DFT results

Compound  Symmetry  Case  Theory  Remark  top zone-centre optical mode [cm^-1]  measured
SrAuCuSi2  I-4m2  -0.8% uniaxial strain along [001]  DFT-HSE06  without LO-TO splitting  376  -
GaCd₂CuTe₄  I-4, tetragonal  -  DFT-PBEsol  without LO-TO splitting  204  -
Ti2TaBi  P4/mmm  -  PET-OMAD-S (machine-learned potential)  without LO-TO splitting  219  -
CdCu₂Mg  Fm-3m, cubic  -  PET-OMAD-S (machine-learned potential)  without LO-TO splitting  250  -
Pb₂Ge₂STe₃  R3m, rhombohedral  -  DFT-r2SCAN  without LO-TO splitting  203  -
Hf3Al2B4  R32  -1.6% uniaxial strain along [1-100]  DFT-r2SCAN  without LO-TO splitting  773  -
Cs2AgIrCl6  P-3m1  -  DFT-r2SCAN  without LO-TO splitting  305  -
AlPN2  P-4m2  -  DFT-PBEsol  without LO-TO splitting  599  -
GaB₂NP₂  P3m1, trigonal  -  PET-OMAD-S (machine-learned potential)  without LO-TO splitting  892  -
TiSSe  P6₃mc, hexagonal  -  r2SCAN+D3(BJ)  without LO-TO splitting  372  -
Al₂NP  P3m1, trigonal  at 3 GPa  DFT-r2SCAN  without LO-TO splitting  790  -
Ga₂MgO₄  Cmcm, orthorhombic  -  SG4  without LO-TO splitting  695  Ga2MgO4 (alloy, Fd-3m): highest zone-centre phonon 744 cm⁻¹ (Raman)
beta-Mg₂Si  -  +2% biaxial strain in the (001) plane  DFT-PBEsol  without LO-TO splitting  266  unstrained Mg2Si (Fm-3m): highest zone-centre phonon 267 cm⁻¹ (at 300 K)
Zr2Co2Ni  Immm  -  PET-OMat-S (machine-learned potential)  without LO-TO splitting  267  -
Al₄Ru₂Ti₃Sc₃  I4/mmm, tetragonal  +6.75% shear strain between [100] and [001]  PET-MAD-S 1.6 (machine-learned potential)  without LO-TO splitting  355  -
Co₄ZrHf  F-43m, cubic  -  DFT (LDA)  without LO-TO splitting  339  -
SnCdSe₂  P4/mmm, tetragonal  -  WC  without LO-TO splitting  133  -
LiMgP  R-3m  -  PBEsol+D3(BJ)  without LO-TO splitting  403  -
WY₆O₁₂  R-3, rhombohedral  +2.4% uniaxial strain along [0001], other dimensions held  DFT-HSE06  without LO-TO splitting  795  -
T′-CuLa₂O₄  I4/mmm, tetragonal  -0.75% biaxial strain in the (100) plane  DFT-PBEsol  without LO-TO splitting  488  unstrained CuLa2O4 (Cmce): highest zone-centre phonon 684 cm⁻¹ (10 K, infrared reflectance with Kramers-Kronig analysis)
Ti2TaNbC4  Pmm2  -  DFT-PBEsol  without LO-TO splitting  668  -
Zn₂Cd₃S₄Se  R3m, rhombohedral  -1.5% uniaxial strain along [11-20], other dimensions held  Stillinger-Weber (force field)  without LO-TO splitting  451  -
delafossite AlCuO₂  R-3m, rhombohedral  -0.8% uniaxial strain along [11-20]  r2SCAN+D4  without LO-TO splitting  782  unstrained AlCuO2 (delafossite 3R, R-3m): highest zone-centre phonon 773 cm⁻¹ (powder, 300 K, Raman spectroscopy)
SnPd₅  C2/m, monoclinic  -  PET-OMat-S (machine-learned potential)  without LO-TO splitting  198  -
AgCsAsCl₆  C2, monoclinic  +1% uniaxial strain along [001]  HSE03  without LO-TO splitting  321  -
HgSn₂MgSe₄  P2/m, monoclinic  -  PET-OMAD-S (machine-learned potential)  without LO-TO splitting  209  -
Al2GeS  I-42d  -0.5% biaxial strain in the (110) plane  SevenNet-l3i5 (machine-learned potential)  without LO-TO splitting  323  -
Pd4AuIn  C2/m  at 6 GPa  DFT-PBEsol  without LO-TO splitting  218  -
AlAg₂Ba  R-3m, rhombohedral  -  DFT-HSE06  without LO-TO splitting  237  -
BaSrMgP2  Cmc21  -  DFT-r2SCAN  without LO-TO splitting  307  -
RbLiGeF6  P312  -  DFT-r2SCAN  without LO-TO splitting  612  -
TaAlO₄  C2/m, monoclinic  -  DFT-r2SCAN  without LO-TO splitting  954  -